Simulation summary

Within r2SCAN meta-GGA, a Ge dopant on a Ga site in In2GaSb3 (Cm) (site fraction 1/5) (remark: doubtful) is found to have a substitution energy of 0.94 eV.
Within PET-OMAD-S (machine-learned potential), TaNbC2 (11-20) (R-3m) (film thickness 9.4 Å) is found to have a surface energy γ of 3.32 J m-2.
Hg2Mg3S4Se (11-20) (R3m) (film thickness 8.2 Å) was studied in PET-OMat-S (machine-learned potential), where its surface energy γ equals 0.32 J m-2.
Within DFT (PBEsol), the (11-20) surface of SrPtZnGa (R3m) (8.7 Å film) is found to have a surface energy γ of 0.99 J m-2.
TiSnSe (P3m1) was studied in DFT (PBE), where its near-Fermi-level density of states (DOS, window half-width ≈ 0.4 eV) equals 0.621 states/eV per atom.
Co substituting for Cu in BaYCu2O5 (P4/mmm) (1 in 8) was studied in DFT (PBE), where its cell length a equals 3.889 Å, its c-axis lattice parameter equals 7.584 Å, its average distance from the dopant site to its 5 nearest neighbors equals 1.866 Å and its relative change in volume per atom equals 0.140 %.
gamma-Ca3P2O8 was studied in DFT-LDA (remark: doubtful: it includes the strain energy of another functional's geometry), where its heat of formation equals -3.27 eV per atom. As measured, Ca3P2O8 (whitlockite, R3c) has a formation enthalpy of -986.2 kcal/mol (298 K).
zircon-type YAsO4 (I4_1/amd) was studied in DFT-LDA, where its V/N equals 12.8 Å³/atom. As measured, YAsO4 (I41/amd) has a volume of 12.40 Å³/atom (diffraction).
A neutral Mo-on-W antisite defect in TaWMo2N4 (P3m1) (32 atoms per supercell, pure elements as reference) was studied in PET-OMAD-S (machine-learned potential), where its defect formation enthalpy ΔHf equals -0.62 eV.
CdZnSSe (11-20) (P3m1) (film thickness 6.1 Å) was studied in DFT (PBEsol) (remark: doubtful: it includes the strain energy of another functional's geometry), where its surface energy γ equals 0.31 J m-2.
FeTi2S4 (001) (C2/m) (film thickness 10.0 Å) was studied in DFT-LDA (remark: doubtful), where its near-Fermi-level density of states (DOS, window half-width ≈ 0.2 eV) equals 0.524 states/eV per atom.
A neutral Ni vacancy in Pt2Mo-type VNi2 (Immm) (27-atom cell, Ni-rich) was studied in r2SCAN meta-GGA, where its defect formation enthalpy ΔHf equals 2.12 eV.